First-principles data

Compound  Symmetry  System  Theory  Remark  Result  lab value
high quartz (silicon(IV) oxide)  -  -1.6% uniaxial strain along [0001]  BKS (force field)  -  energy relative to the unstrained cell 1.107 meV/atom; uniaxial stress, positive in tension -1.565 GPa  -
CrAs2  Pnn2  at 2.5 GPa  HSE06  -  calculated band gap 0.00 eV  -
NiAs-type MgTe  P63/mmc  -0.5% uniaxial strain along [1-100]  SCAN0  -  volume 25.7 Å³ per atom  unstrained MgTe (P63mc): volume 33.00 Å³/atom (diffraction)
CdSc2CSn  P4/mmm  -  HSE06  -  density of states within about 0.2 eV of the Fermi level 0.162 states/eV per atom  -
CaPb4S5  I4/m  -  SCAN  -  onset of strong absorption (10 per μm) 2.054 eV; reflectance at 589 nm 38.79 %; refractive index at 589 nm 4.235; extinction coefficient at 589 nm 0.521; refractive index at 193 nm 1.294; extinction coefficient at 193 nm 1.731  -
Sn5Ge10Pb  P3m1  -2% biaxial strain in the (0001) plane  PBEsol  doubtful  energy relative to the unstrained cell 8.866 meV/atom  -
MgCd4S4Te  R3m  -  HSE06  -  volume 26.7 Å³ per atom  -
NbWMoTe6  P3m1  -  LDA  -  formation energy -0.24 eV per atom  -
TaMnCu6  P4/mmm  -  PBEsol  -  density 10.17 g/cm³; mean distance to the nearest neighbour 2.507 Å; lattice constant a 6.137 Å; lattice constant c 2.675 Å; mean distance from the Cu site to its 12 nearest neighbours 2.642 Å  -
Cs3RbIr2Cl2Br10  Pmm2  at 8 GPa  r2SCAN  -  calculated band gap 0.00 eV  -
HfV  Pm-3m  spins up-up-down-down  PBEsol+SOC  -  density of states within about 0.4 eV of the Fermi level 1.312 states/eV per atom; largest spin moment on one atom 1.585 μB; largest orbital moment on one atom, in size 0.096 μB; energy relative to the parallel start -71.85 meV per V atom  -
Hf2Co3Si  P6_3/mmc  -  MACE-MPA-0 (machine-learned potential)  -  shear modulus (Hill average) 82.42 GPa; Young's modulus (Hill average) 215.7 GPa; elastic constant C11 313.2 GPa; elastic constant C12 106.4 GPa; elastic constant C13 129.1 GPa; elastic constant C33 340.3 GPa  -
Zr4TiN5  R-3m  -  WC  -  volume 11.4 Å³ per atom  -
CuSnS3  R-3  -  BEEF-vdW  doubtful: it includes the strain energy of another functional's geometry  formation energy -0.21 eV per atom  -
BaMg2P2O8  P-3  -2% biaxial strain in the (0001) plane  rSCAN  -  calculated band gap 5.57 eV  -
CsHSb2MoO9  P2_1/c  on the lattice of CsHP2MoO9  DD-r2SCANH+SOC  -  calculated band gap 4.88 eV  -
In4Ga2Se5S  P3m1  -1.2% uniaxial strain along [1-100]  PET-MAD-S 1.6+D3(BJ) (machine-learned potential)  -  volume 26.9 Å³ per atom  -
Ta3W4  I4/mmm  -  PET-OMat-S (machine-learned potential)  -  volume 16.9 Å³ per atom  -
vanadium trifluoride  C2/m  -  r2SCAN+D3(BJ)  -  volume 13.1 Å³ per atom  VF3 (R-3c): volume 12.95 Å³/atom (diffraction)
Cs3Au2I  C2/m  C2/m order  PBEsol  -  formation energy -0.65 eV per atom  -
GdCo2Ge2  I4/mmm  on the lattice of NpCo2Ge2  PBEsol  without LO-TO splitting  highest zone-center phonon frequency 314 cm⁻¹  -
indium orthoarsenate  C222_1  -  SevenNet-l3i5+D3(BJ) (machine-learned potential)  -  formation energy -1.33 eV per atom  InAsO4 (phase not stated): formation enthalpy -1.69 eV/atom (298 K)
Ru2CoNiAl4  P4/mmm  P4/mmm order with 100% unlike pairs  r2SCAN  -  volume 12.4 Å³ per atom  -
Lu2ScAlO6  C2/m  -  PBEsol  -  hole mass (harmonic mean over directions) 1.200 m_e  -
Al2B2N3As  R3m  -  r2SCAN  -  formation energy -0.80 eV per atom  -
Ba2MgN6Si6O6  R-3  -  HSE06  -  calculated band gap 5.73 eV  -
Nb2IrCo  R-3m  -  r2SCAN  -  formation energy -0.24 eV per atom  -
Sc2OsNi  P4/mmm  -  PET-OMat-S (machine-learned potential)  -  bulk modulus 125 GPa  -
AgGa6Sn  Cmmm  Cmmm order  PBEsol  -  volume 18.7 Å³ per atom  -
SrOsFeO6  P-31m  -  SevenNet-l3i5 (machine-learned potential)  not the ground state  lowest optical phonon at the zone centre (negative if imaginary) 29.15 cm⁻¹  -
TaPt3S3Se5  P3m1  -  rVV10  -  volume 21.5 Å³ per atom  -
BaNdPt4  F-43m  -  MACE-MPA-0 (machine-learned potential)  -  formation energy -0.84 eV per atom  -